Calculations on MgZnO2 [R-3m, No. 166] with DFT (PBEsol) yield a volume of 10 Å³/atom.
With DFT (PBEsol), we obtain for Cd3MgTe2Se2 [Pm, No. 6] a volume of 31 Å³/atom.
With DFT-LDA, we obtain for SrCaF4 [R-3m] a volume of 14 Å³/atom.
Calculations on PZO (PbZrO3) [P4mm, No. 99] with DFT-LDA yield a volume of 14 Å³/atom. When PbZrO3 (Pbam) is measured, the volume is 14.25 Å³/atom (300 K, diffraction).
With SevenNet-0 (machine-learned potential), we obtain for CsCl-type NiZr a volume of 17 Å³/atom. Experiment gives NiZr (Cmcm) a volume of 16.65 Å³/atom (diffraction).
With DFT (PBEsol), we obtain for LiScTaS4 [P2/m, No. 10] a volume of 18 Å³/atom.
With rev-vdW-DF2, we obtain for 2H-tungsten telluride [P63/mmc, No. 194] a volume of 25 Å³/atom.
Calculations on RbPbI2Br [Pmmm, No. 47] with PET-OMAD-S+D3(BJ) (machine-learned potential) yield a volume of 40 Å³/atom.
Calculations on Ga2AlAs3 [Imm2, No. 44] ((001) plane strained biaxially by +0.8%) with DFT (PBEsol) yield a volume of 23 Å³/atom.
Calculations on Pb4S3Te [Cm, No. 8] (ordered, space group P1, 46% unlike pairs) with PET-OMAD-S (machine-learned potential) yield a volume of 28 Å³/atom.
With PET-OMat-S (machine-learned potential), we obtain for rutile TiO2 [P42/mnm] (-1.2% biaxial strain in the (110) plane) a volume of 10 Å³/atom. When unstrained TiO2 (P42/mnm) is measured, the volume is 10.39 Å³/atom (diffraction).
With DFT-LDA, we obtain for CsSnI2Br [P4/mmm, No. 123] a volume of 42 Å³/atom.
Calculations on CeZr [R-3m] (+1.5% biaxial strain in the (0001) plane) with DFT (PBEsol) yield a volume of 24 Å³/atom.
Calculations on HfZrTi2Si4 [Pm, No. 6] with DFT (PBEsol) yield a volume of 16 Å³/atom.
With DFT (PBEsol), we obtain for TaTiN [P31m, No. 157] a volume of 12 Å³/atom.
With PET-MAD-S 1.6 (machine-learned potential), we obtain for Tl2Pb2CuO6 [I4/mmm, No. 139] (P = 7.5 GPa) a volume of 14 Å³/atom.